First-principles data

Within PBE+D3(BJ), InGaS₂ [R3m] (biaxial ε_∥ = -1%, (0001) plane) is found to have a mean atomic volume of 23.3 Å^3/atom.
ScInN2 [R-3m] (+2% biaxial strain in the (0001) plane) was studied in PET-OMAD-S (machine-learned potential), where its mean atomic volume equals 12.2 Å^3/atom.
Within r²SCAN, PtNi₆ [C2/m] (FM spin arrangement) (remark: doubtful: it includes the strain energy of another functional's geometry) is found to have a heat of formation of 0.00 eV atom⁻¹.
Ge₅Si₃ [R3m] (+1.5% axial strain in the [0001] direction) was studied in GFN1-xTB (tight binding), where its mean atomic volume equals 23.6 Å^3/atom.
Within Stillinger-Weber (force field), CdHgSSe [P3m1] is found to have a Voigt–Reuss–Hill shear modulus of 27.96 GPa, an E_VRH of 72.41 GPa, an elastic stiffness constant C11 of 98.19 GPa, an elastic stiffness constant C12 of 40.52 GPa, an elastic stiffness constant C13 of 37.27 GPa and an elastic stiffness constant C33 of 103.2 GPa.
Within GGA-PBE, NbMo [Cmmm] (at 4 GPa) is found to have a distance from Nb to its farthest first-shell neighbor of 2.790 Å and a relative change in volume ΔV/V_0 of -1.783 %.
Within GGA-PBE, K₆RhCrF₁₂ [R3̄m] is found to have a mean atomic volume of 17.7 Å^3/atom.
MnTe [P63/mmc] was studied in MACE-MPA-0 (machine-learned potential), where its mean atomic volume equals 23.9 Å^3/atom. When it is measured, the volume is 25.25 Å³/atom (diffraction).
A sheet of SnSSe was studied in HSE (remark: doubtful), where its CBM depth below vacuum equals 4.80 eV.
Within HSE06@PBE, SnZrO₃ [Pm3̄m] (constrained to the PbZrO₃ lattice) is found to have a theoretical bandgap energy of 2.75 eV.
A two-dimensional crystal of PdNb₂Te₆ (ε_biax = -0.75% in plane) was studied in r²SCAN, where its DOS within ~0.2 eV of E_F equals 0.257 states/eV per atom, its energy relative to the unstrained structure equals 1.146 meV/atom and its average in-plane stress σ_2D (+ tensile, − compressive) equals -0.494 N/m.
Within MEAM (force field), MnFeCo₂ [P4/mmm] is found to have a mean atomic volume of 11.5 Å^3/atom.